DFT results

At the MACE-MPA-0 (machine-learned potential) level, HfZrN2 (C2/m) shows a minimum optical phonon frequency ω_min at the Γ point (imaginary modes negative) of 91.78 cm^-1.
At the SevenNet-0+D3(BJ) (machine-learned potential) level, tetragonal Ca3Ga2O5Cl2 (I4/mmm, no. 139) shows a heat of formation of -2.51 eV atom⁻¹.
According to HSE06@PBE, orthorhombic Sn2SiGeO8 (Immm, no. 71) has a calculated smallest valence-to-conduction band gap at the same k-point of 3.297 eV.
According to PBEsol, monoclinic Sn3GeSi2N8 (Pm, no. 6) has a volume per atom of 13.2 Å3/atom.
According to PBE+D3(BJ), monoclinic Mg2CdCaSe4 (Cm, no. 8) has a m_e* of 0.20 m_e.
At the Stillinger-Weber (force field) level, GaN (biaxial ε_∥ = -1.5%, (11-20) plane) shows a ΔE vs. the undeformed cell of 6.292 meV per atom and a mean in-plane stress (negative in compression) of -5.877 GPa.
At the rVV10 level, tetragonal Sn2CS2 (I4/mmm, no. 139) shows a heat of formation of 0.42 eV atom⁻¹.
At the MACE-MPA-0 (machine-learned potential) level, TaNb2MoCo8 (P-4m2) (remark: without LO-TO splitting) shows a highest optical phonon frequency at Γ of 319 cm^-1.
According to MACE-MPA-0 (machine-learned potential), rhombohedral MgCd3SSe3 (R3m, no. 160) ([1-100]–[11-20] shear strain: +5.4%) has a ΔE vs. the undeformed cell of 4.403 meV per atom and a τ of 0.921 GPa.
At the PBEsol level, rhombohedral BiFeO3 (R3c, no. 161) (pressure: 5 GPa) shows a volume per atom of 11.6 Å3/atom. When BiFeO3 (R3c) at ambient pressure is measured, the volume is 12.48 Å³/atom (diffraction).
At the PBEsol level, orthorhombic Cd3PSb (Pmm2, no. 25) (biaxial ε_∥ = -1%, (001) plane) shows a volume per atom of 26.0 Å3/atom.
At the PBE+D3(BJ) level, trigonal In2GaAlSb4 (P3m1, no. 156) (biaxial ε_∥ = -3.6%, (11-20) plane) shows a density of states N(E) averaged over approximately E_F ± 0.2 eV of 0.035 states/eV per atom, a ΔE vs. the undeformed cell of 22.93 meV per atom and a mean in-plane stress (negative in compression) of -2.998 GPa.
According to rigid-ion Morse (force field), rhombohedral Mg5Zn3O8 (R3m, no. 160) (biaxial ε_∥ = -0.75%, (0001) plane) has a volume per atom of 9.2 Å3/atom.
At the HSE06@PBE level, rhombohedral Zn2SnGeO6 (R3, no. 146) shows a calculated smallest valence-to-conduction band gap at the same k-point of 3.481 eV.
According to PBE, monoclinic SnSi3C2Ge2 (Cm, no. 8) (biaxial ε_∥ = -1%, (010) plane) has a maximum distance from Ge to its first-shell neighbors of 3.067 Å and a lattice strain Δd/d_0 of the (010) planes of 0.331 %.
According to PBE, Mg2Hg2Se3Te (Pm) has a hole conductivity effective mass (directional harmonic mean) of 0.156 m_e.
According to PET-MAD-S 1.6+D3(BJ) (machine-learned potential), tetragonal Sr2HfTiO6 (P4/mmm, no. 123) (pressure: 3 GPa) has a volume per atom of 12.6 Å3/atom.
According to PBE+D3(BJ), 3R-TaS2 (R3m) has a B_0 of 58 GPa.
According to r2SCAN, tetragonal YSc2InN4 (I4/mmm, no. 139) ([110]–[001] shear strain: +4.5%) has a ⟨d_NN⟩ of 2.311 Å, a shortest In–neighbor distance in the first coordination shell of 2.307 Å and a maximum distance from In to its first-shell neighbors of 2.337 Å.
According to optB86b-vdW, tetragonal Mg2Zn3O5 (I-4m2, no. 119) (pressure: 12 GPa) has a calculated band gap of 1.77 eV. Experiment gives Zn0.6Mg0.4O (alloy, wurtzite, P63mc) an optical gap of 4.35 eV (film, 298 K, direct-gap plot, excitonic edge, barrier layer, optical transmittance).
At the PBE level, monoclinic Mn4CdO8 (C2/m, no. 12) shows a heat of formation of -1.59 eV atom⁻¹.
At the PBEsol level, trigonal Sn2SbAuTe5 (P3m1, no. 156) (at the lattice parameters of Ge2SbAuTe5) shows a density of states N(E) averaged over approximately E_F ± 0.2 eV of 0.450 states/eV per atom.
At the SevenNet-l3i5 (machine-learned potential) level, cubic Li2InCd (Fm-3m, no. 225) shows a volume per atom of 18.8 Å3/atom.
According to PBE+D3, tetragonal PbAlS2F (P4/mmm, no. 123) ([001]–[100] shear strain: +2.25%) has a calculated smallest valence-to-conduction band gap at the same k-point of 0.765 eV.